Calculated properties

When a sheet of MoO3-II (P21/m) (2 layers) is calculated with HSE06@PBE, the computed E_g is 3.28 eV. Experiment gives bulk MoO3 (orthorhombic layer structure, Pbnm, Pnma) a band gap of 3.05 eV (298 K).
When a Bi(Si) center (site 4 of 5) in Si₅C₃ (Pm, No. 6) (1 in 20) is calculated with WC (remark: doubtful: it includes the strain energy of another functional's geometry), the substitution energy E_sub is 3.64 eV.
We ran WC on a two-dimensional (2D) nanosheet of ordered W₀.₅Mo₀.₅S₂ (Cm, No. 8) (2 layers) and found that its computed direct band gap is 1.676 eV. Measurements on bulk W0.5Mo0.5S2 (alloy, 2H, P63/mmc) find a smallest direct gap of 1.94 eV (80 K, reflectance spectroscopy).
We ran DFT (LDA) on a (110) slab of NiPtMnFe₃ (P4mm, No. 99) (5.4 Å film) and found that its total magnetic moment per atom is 2.15 μ_B/atom.
We ran hybrid DFT (HSE06) on a two-dimensional (2D) nanosheet of ordered PbSe₀.₂₅S₀.₇₅ (remark: doubtful: it includes the strain energy of another functional's geometry) and found that its mixing enthalpy ΔH_mix with respect to PbSe and PbS in the same 2D structure is 0.286 meV atom⁻¹.
We ran DFT (r2SCAN) on a Pb(Ga) center (site 2 of 2) in GaLu₃O₆ (R3̄, No. 148) (1 in 4) and found that its total magnetization of the cell is 1 μB and its largest on-site spin moment is 0.160 μB.
We ran DFT (r2SCAN) on a (001) slab of silicon (16.3 Å film, hydrogen-capped) and found that its ionization potential (IP) is 5.02 eV.
We ran DFT (PBEsol) on HfSnSi2O8 (I-4m2) and found that its volume is 10.7 Å^3/atom.
When a W(Nb) center in ordered Ta₀.₅Nb₀.₅Al₃ (P4/mmm, No. 123) (1 in 4) is calculated with DFT (PBEsol), the near-Fermi-level density of states (DOS, window half-width ≈ 0.4 eV) is 0.183 states/eV per atom.
We ran DFT (r2SCAN) on W substituting for Nb in YNbO4 (P2/c) (1 in 4) (remark: doubtful: it includes the strain energy of another functional's geometry) and found that its substitution energy E_sub is 3.26 eV.
We ran DFT (PBE) on ordered Ga₀.₄Al₀.₆P₀.₄As₀.₆ (Cm, No. 8) and found that its lattice parameter a is 20.74 Å, its b lattice parameter is 3.994 Å, its lattice parameter c is 5.637 Å and its conventional unit-cell parameter β is 105.8 degrees.
We ran DFT (LDA) on an Iᵢ⁰ center in thallium iodide (I4/mmm, No. 139) (under +1% of biaxial strain in the (001) plane, 32-atom cell) (remark: doubtful) and found that its total magnetization of the cell is 0.000 μB and its largest on-site spin moment is 0.000 μB.
When the (100) surface of TiMoC (I-4m2) (6.3 Å film) is calculated with DFT (LDA), the near-Fermi-level density of states (DOS, window half-width ≈ 0.2 eV) is 0.791 states/eV per atom.
When ordered CdSi₀.₅Ge₀.₅As₂ (I4̄, No. 82) is calculated with PET-MAD-S 1.6+D3(BJ) (machine-learned potential), the enthalpy of formation is -0.17 eV/atom.
When ordered Sc₀.₅In₀.₂₅Al₀.₂₅N (Pmmm, No. 47) is calculated with AM05, the volume is 10.9 Å^3/atom.
When the (001) surface of Na3PS4 (I-43m) (17.3 Å film) is calculated with DFT (PBEsol), the E_surf is 0.31 J/m^2.
When a (112̄0) slab of ordered Si₀.₅Ge₀.₂₅Sn₀.₂₅ (P3m1, No. 156) (6.2 Å film, hydrogen-capped) is calculated with DFT (PBE), the conduction band minimum below the vacuum level is 3.35 eV.
When CuAg3O2 (R-3m) is calculated with MACE-MPA-0 (machine-learned potential), the volume is 17.2 Å^3/atom.
When a (112̄0)-cut slab of aluminum arsenide (about 9 Å thick) is calculated with DFT (PBEsol), the near-Fermi-level density of states (DOS, window half-width ≈ 0.2 eV) is 0.249 states/eV per atom.
We ran DFT (PBE) on the (11-20) surface of Ga2NP (P3m1) (3.6 Å film) and found that its ⟨d_NN⟩ is 1.961 Å, its film thickness t from the outermost nuclear positions is 2.748 Å and its shortest interatomic contact is 1.844 Å.
When a two-dimensional (2D) nanosheet of SnTiHf₂S₈ (P2/m, No. 10) (1 layer) is calculated with revPBE, the conduction band minimum below the vacuum level is 5.64 eV.
We ran MACE-MPA-0 (machine-learned potential) on a Zn(Al) center in aluminum nitride (1 in 24) and found that its substitution energy E_sub is 3.08 eV.
We ran PET-OMat-S (machine-learned potential) on Ge₂SbAlSe₅ (P3m1, No. 156) (remark: doubtful: it includes the strain energy of another functional's geometry) and found that its enthalpy of formation is -0.36 eV/atom.
We ran DFT (PBEsol) on a V(Y)⁰ center in AlB2-type yttrium diboride (24-atom cell) and found that its average outward breathing displacement of the defect's nearest neighbours is 0.004 Å and its maximum host-atom displacement is 0.034 Å.